DFT results

compound, space group, case, theory, calculated smallest direct gap [eV], experiment
platinum disulfide, "P-3m1, trigonal", "sheet, thickness of 3 layers", HSEsol, 1.734, -
In2SeS, P63mc, "sheet, 2 layers", HSE06@PBE, 1.942, -
kawazulite (Bi2Te2Se), -, "sheet, number of layers: 1", HSEsol, 1.622, "bulk Bi2Te2Se (kawazulite, rhombohedral tetradymite-type, R-3m): band gap 0.3 eV (single crystal, 295 K, infrared reflectance with Kramers-Kronig analysis)"
BiSb3S3Te3, "Cm, monoclinic", "sheet, number of layers: 1", HSE06@PBE, 1.427, -
anti-CdCl2-type cesium oxide(11-20) surface, "R-3m, rhombohedral", film thickness 6.2 Å, r2SCAN meta-GGA, 1.104, "bulk Cs2O (R-3m): smallest direct gap 2.2 eV (powder, 4.2 K, optical absorption)"
indium monosulfide, "P6_3/mmc, hexagonal", "sheet, thickness of 4 layers", PBE+D3(BJ), 1.086, "bulk InS (orthorhombic, Pnnm): smallest direct gap 2.58 eV (single crystal, 10 K, optical absorption)"
hafnium germanate, "I-4m2, tetragonal", -, GLLB-SC, 5.311, -
Ga3P2As(11-20) surface, "P3m1, trigonal", film thickness 7.7 Å, DFT (PBE), 1.532, -
Cd3MgZn2O6(10-10) surface, "P31m, trigonal", film thickness 15.2 Å, HSE06@PBE, 2.087, -
Al2AsSb(11-20) surface, "R3m, rhombohedral", film thickness 4.2 Å, PBE0@PBE, 3.133, -
InGaN2(100) surface, "Pmn2_1, orthorhombic", film thickness 10.0 Å, HSE06@PBE, 1.839, "In0.5Ga0.5N (alloy, wurtzite, P63mc): band gap 1.75 eV (film, 295 K, optical absorption)"
roquesite (copper indium sulfide), -, "(110) slab, film thickness 9.9 Å", HSE06 hybrid DFT, 1.611, "bulk CuInS2 (chalcopyrite, I-42d): band gap 1.53 eV"